- Cd4ZnS3Se2 in Imm2, (100)-oriented surface, 8.2 Å thick: HSE06+D3(BJ) electron affinity 3.85 eV
- Zr8C3N5 in P1, neutral C-on-N antisite (site 5 of 5), 32-atom cell, from the pure elements: r²SCAN (remark: doubtful: it includes the strain energy of another functional's geometry) formation energy E_f 1.92 eV
- Al6P3As2Sb in C2, (100)-oriented surface, 18.0 Å thick: LAK valence band maximum below the vacuum level 5.58 eV
- Zn2SSe in P-4m2, neutral missing Zn atom, 32-atom simulation cell: PBEsol mean outward NN displacement Δr around the defect -0.120 Å, maximum atomic displacement in the host lattice 0.205 Å
- Cd3SSeTe in Cm: PBE minimum interatomic distance 2.575 Å
- SnGe3TeSe3 in Pm: rVV10 a 4.570 Å, cell parameter along the b axis 4.101 Å, unit-cell parameter c 11.66 Å
- α-cristobalite germania, neutral interstitial F, 24-atom simulation cell: HSE06@PBE (remark: doubtful) calculated largest spacing between adjacent energy levels near the Fermi level 2.650 eV; vs experimental value: undoped GeO2 (rutile, P42/mnm): band gap 4.6 eV (single crystal, spectroscopic ellipsometry)
- C40 tantalum disilicide in P6_422, (0001)-oriented surface, 6.6 Å thick: PBE (remark: doubtful: it includes the strain energy of another functional's geometry) surface energy per unit area 2.38 J/m2
- PtSeTe in P3m1, neutral Te-on-Se antisite, 27-atom cell, from the pure elements: PET-MAD-S 1.6 (machine-learned potential) (remark: doubtful: it includes the strain energy of another functional's geometry) formation energy E_f 0.21 eV
- Hf2ZrTa3N6 in P3m1, neutral missing Hf atom (site 2 of 2), pure-element reservoirs, 48-atom supercell: PET-MAD-S 1.6 (machine-learned potential) formation energy E_f 1.95 eV
- GaAl3As2SbP in Pm, neutral missing Al atom (next to 3 As and 1 Sb), pure-element reservoirs, 32-atom supercell: LDA (remark: doubtful: it includes the strain energy of another functional's geometry) formation energy E_f 3.03 eV
- Ga3P2As in Cmc2_1, (110)-oriented surface, 7.6 Å thick: PET-MAD-S 1.6 (machine-learned potential) surface energy per unit area 0.72 J/m2
- GeSiN2O in P2_1, (001)-oriented surface, 19.2 Å thick: LDA electron affinity 4.01 eV
- Ba3W2O9 in R-3c: LDA a 10.02 Å, unit-cell parameter c 13.69 Å; vs experimental value: a = 10.136, c = 13.968 Å (diffraction)
- InZrCN in P4/mmm, (110) surface, 4.6 Å film: PBE surface energy per unit area 0.69 J/m2
- Ca2P in R-3m, (10-11)-oriented surface, 14.2 Å thick: r²SCAN DOS near EF (about ±0.2 eV) 0.458 states/eV per atom
- VBC in P-6m2, (11-20)-oriented surface, 4.1 Å thick: LDA average distance from each atom to its closest neighbor 1.783 Å, separation of the film's two opposite outermost atomic planes 2.841 Å, minimum interatomic distance 1.540 Å
- WMo2 in P-3m1, Cr replacing W, 16.7% Cr substitution: rev-vdW-DF2 DOS near EF (about ±0.4 eV) 0.611 states/eV per atom
- SrInAl2Sb in P3m1, Sn replacing In, 25% Sn substitution: PBE DOS near EF (about ±0.4 eV) 0.318 states/eV per atom
- HfSnSiGeO8 in I-4m2, neutral missing O atom (3-fold site), pure-element reservoirs, 24-atom supercell: r²SCAN formation energy E_f 3.82 eV
- YSc in P-6m2, (11-20)-oriented surface, 10.3 Å thick: PBE calculated energy gap 0.00 eV
- Nb3Au in Pm-3n: rev-vdW-DF2 DOS near EF (about ±0.4 eV) 1.175 states/eV per atom
- lithium iron arsenide (LiFeAs) in P4/nmm, (100)-oriented surface, 5.7 Å thick: PBEsol workfunction 4.06 eV
- GeCr2SiTe6 in R3: PBE+D3(BJ) max. atomic spin moment ms 3.017 μB